DFT results

LuScS₂BrCl (Pmm2); DFT (LDA); computed electronic band gap 1.79 eV
Na₂PdClBr₃ (Amm2); DFT (r2SCAN); ρ_calc 3.748 g/cm^3; mean distance to the closest neighbouring atom 2.555 angstrom; a 3.846 angstrom; b-axis length 9.310 angstrom; cell parameter along the c axis 10.58 angstrom; Na-site bond length averaged over the 8 nearest neighbours 3.153 angstrom
TaZnAl2 (I4/mmm); AM05+SOC (remark: doubtful: it includes the strain energy of another functional's geometry); formation enthalpy -0.19 eV/atom
Na₅H₄F (R-3m); HISS; computed direct band gap 5.983 eV
NiSi (Pmmn); PET-OMAD-S (machine-learned potential); average volume per atom 11.3 Å3/atom [measured: NiSi (Pnma): volume 12.15 Å³/atom (diffraction)]
Ti₃Cu₂Al₃ (P3m1); PET-OMat-S (machine-learned potential) (remark: without LO-TO splitting); ω_max(Γ) 331 cm⁻¹
ordered AgSn₀.₅Ge₀.₅Cl₃ (R3); SevenNet-0 (machine-learned potential) (remark: without LO-TO splitting); ω_max(Γ) 284 cm⁻¹
LiLa₂NbO₆ (P2₁/c), (001) plane strained biaxially by +1%, remaining dimensions unchanged; DFT (r2SCAN); total energy per atom referenced to zero strain 1.827 meV/atom; mean in-plane stress (negative in compression) 2.224 GPa
AgIrS2 (R-3m); MACE-MPA-0 (machine-learned potential); bulk modulus B_0 82 GPa
ordered Cs₀.₂K₀.₄Rb₀.₄F (C2/m), -2% axial strain in the [001] direction; PET-OMat-S (machine-learned potential); average volume per atom 22.9 Å3/atom
Y₃Cu₂Ag (P4/mmm); DFT-PBEsol; N(E) within ~0.2 eV of E_F 0.580 states/eV per atom; isotropically averaged Drude plasma energy 4.710 eV; ab-plane unscreened plasma frequency 4.847 eV; Drude plasma frequency for light polarized along c 4.425 eV; mean ρ_0 × λ over crystal directions 12.71 10⁻¹⁶ Ω m²; in-plane ρ_0 × λ (⊥ c) 11.85 10⁻¹⁶ Ω m²
MgHgCdS₃ (Imm2); DFT (LDA); hole effective mass m_h* harmonically averaged over directions 0.302 m_e
Al₂B₃N₅ (Imm2), -1% biaxial strain parallel to (001); DFT-PBEsol (remark: without LO-TO splitting); ω_max(Γ) 1047 cm⁻¹
V₂Mo (I4/mmm); hybrid DFT (HSE06); computed electronic band gap 0.00 eV
ordered Mg₀.₈Zn₀.₂S (R3m); DFT (r2SCAN); average volume per atom 22.0 Å3/atom
BaAu₂SiO₃Se (P1); r2SCAN+D3(BJ)-ATM; computed electronic band gap 1.22 eV